Simulation summary

vdW-DF3-opt2 gives InGa2P2As (I-4m2, no. 119) a harmonic average of the effective mass of holes over crystal directions of 0.093 m_e.
rVV10 gives ZrWSe4 (P2/m, no. 10) (remark: without LO-TO splitting) a highest optical phonon frequency at Γ of 258 cm-1.
PET-OMAD-S (machine-learned potential) gives Al4NP2As (Pmm2, no. 25) a ΔH_f of -0.56 eV/atom.
PET-OMat-S (machine-learned potential) predicts that MgGa2Ge (P4/mmm, no. 123) (remark: doubtful: it relaxed to a cell whose proportions differ from the given one's by over 8%) has a G_VRH of 10.39 GPa, a polycrystalline Young's modulus (Hill) of 29.39 GPa, a C11 of 73.94 GPa, a C12 of 49.61 GPa, a C13 of 41.63 GPa and a C33 of 101.0 GPa.
DFT (LDA) predicts that YCuSe2 (R-3m) has a C44 of -1.97 GPa.
DFT-PBEsol predicts that FrRbAg2Se2 (C2/m) has a highest phonon frequency at q = 0 for the cell used in the calculation of 175.4 cm-1.
DFT-PBEsol gives ZrPd2P2 (P-3m1, no. 164) an incompressibility of 163 GPa.
mBEEF predicts that TaWIr6 (P4/mmm, no. 123) has a ΔH_f of -0.53 eV/atom.
SevenNet-l3i5 (machine-learned potential) gives tau-manganese aluminum (P4/mmm, no. 123) a mean atomic volume of 13.2 A^3/atom.
SevenNet-0 (machine-learned potential) gives ZnSc2SeS3 (Cm, no. 8) (remark: without LO-TO splitting) a highest optical phonon frequency at Γ of 309 cm-1.
DFT-r2SCAN predicts that BaSr3Pd (I4mm, no. 107) has an a of 6.147 Å, a length of lattice vector c of 12.69 Å, a theoretical density of 3.510 g/cc and an avg. NN distance r_NN of 3.042 Å.
rVV10 predicts that 2H-molybdenum ditelluride (P63/mmc, no. 194) (+2.4% [11-20]/[0001] shear strain) (remark: without LO-TO splitting) has a highest optical phonon frequency at Γ of 273 cm-1. Experimentally, unstrained MoTe2 (P63/mmc) has a highest zone-centre phonon of 290 cm⁻¹ (micro-Raman).